First-principles data

AM05+SOC gives tetragonal yttrium dicarbide a calculated band gap of 0.0 eV. Experimentally, it has a band gap of 0 eV (a metal, no gap).
HSE06 predicts that trigonal AlCu$_2$InO$_4$ [P-3m1] (-2.4% (0001) biaxial strain) has a calculated band gap of 2.1 eV.
r2SCAN predicts that SrCu2O2 [I41/amd] (+2% biaxial strain in the (110) plane) has a calculated band gap of 2.0 eV. In experiments on unstrained SrCu2O2 (tetragonal, I41/amd), the optical gap is 3.3 eV (direct, approximate).
HSE03 gives trigonal hafnium(IV) sulfide (HfS$_2$) [P-3m1] (in the unit cell of HfSe$_2$) a calculated band gap of 1.9 eV. Experiment gives unstrained HfS2 (P-3m1) a band gap of 1.96 eV (indirect).
LDA gives a 2D sheet of ZrPtSe$_3$Te a calculated band gap of 0.0 eV.
HSE06 gives tetragonal hafnium(IV) silicate (HfSiO$_4$) [I4$_1$md] (in the unit cell of HfTiO$_4$) a calculated band gap of 4.4 eV. In experiments on unstrained HfSiO4 (amorphous), the band gap is 6.0 eV.
r2SCAN gives cubic gallium(III) antimonide a calculated band gap of 0.4 eV. In the lab, it shows a band gap of 0.73 eV (298 K).
GW (G0W0 from PBE) predicts that tetragonal GaAl$_2$As$_3$ [I-4m2] (-1% (001) biaxial strain) has a calculated band gap of 2.0 eV.